TiNi4Zn2Ge (space group #123) (P4/mmm atomic arrangement with 100% mixed pairs) was studied in r²SCAN, where its cell volume per atom equals 12.1 Å³/atom. Pb2Hg2STe3 (space group C2/m) was studied in MACE-MPA-0 (machine-learned potential), where its cell volume per atom equals 32.4 Å³/atom. Mg2AgAlSe4 (space group #121) was studied in HSE06, where its cell volume per atom equals 25.5 Å³/atom. Within SevenNet-l3i5 (machine-learned potential), Ga7N3Sb2As2 (space group #1) (remark: doubtful: it relaxed to a cell whose proportions differ from the given one's by over 8%) is found to have a cell volume per atom of 19.3 Å³/atom. Ta2WB6 (space group #166) (uniaxial strain ε = +2% along [11-20]) was studied in MS-PBEl, where its cell volume per atom equals 9.1 Å³/atom. MAX-phase V2GaC was studied in PBEsol, where its cell volume per atom equals 11.6 Å³/atom. Within rev-vdW-DF2, C16H22Br6F2As2Sn (space group P-1) (remark: doubtful: the cell isn't fully relaxed) is found to have a cell volume per atom of 13.8 Å³/atom. Na2HgSnS2Te2 (space group #42) (uniaxial strain ε = +0.5% along [001]) was studied in HSE06, where its cell volume per atom equals 32.5 Å³/atom. double perovskite Sr2CrNbO6 (moments aligned ferromagnetically) was studied in r²SCAN, where its cell volume per atom equals 12.3 Å³/atom. Within PET-OMat-S (machine-learned potential), FeCoNi6 (space group P4/mmm) is found to have a cell volume per atom of 10.9 Å³/atom. Within TM, NbCo2Ag (space group #225) is found to have a cell volume per atom of 13.3 Å³/atom. Ge3Se2S (space group Amm2) was studied in r2SCAN+rVV10, where its cell volume per atom equals 23.0 Å³/atom. MnPd4 (space group #2) was studied in r²SCAN, where its cell volume per atom equals 15.0 Å³/atom. Hf4N3 (space group #12) was studied in PBEsol, where its cell volume per atom equals 13.0 Å³/atom. Ag3Au3In2 (space group #5) was studied in PBEsol, where its cell volume per atom equals 17.8 Å³/atom. In the lab, unstrained La2Cu2O5 (Pbam) shows a volume of 12.44 Å³/atom (10 K, diffraction). Within PET-MAD-S 1.6 (machine-learned potential), La2Cu2O5 (space group Pbam) (+1.6% biaxial strain in the (100) plane) is found to have a cell volume per atom of 12.4 Å³/atom.